Simulation summary

compound & symmetry & functional & incompressibility [GPa] & observed \\
\hline
Ag2P2O7 & C2/m & MACE-MPA-0 (machine-learned potential) & 44 & - \\
Cs$_{2}$PtS$_{2}$ & Immm & PBEsol & 36 & - \\
TaCo$_{2}$B$_{4}$ & Immm & PET-OMat-S (machine-learned potential) & 293 & - \\
YCuSi & P$\bar{6}$2m & PET-OMat-S (machine-learned potential) & 94 & - \\
AuAsO$_{4}$ & I$\bar{4}$ & MACE-MPA-0 (machine-learned potential) & 36 & - \\
AlPO4 & Cmcm & PET-OMAD-S (machine-learned potential) & 120 & bulk modulus 118 GPa \\
Ba$_{6}$Se$_{3}$Te$_{2}$S & C2/m & MACE-MPA-0 (machine-learned potential) & 36 & - \\
MnFeGa & I4mm & PBEsol & 176 & - \\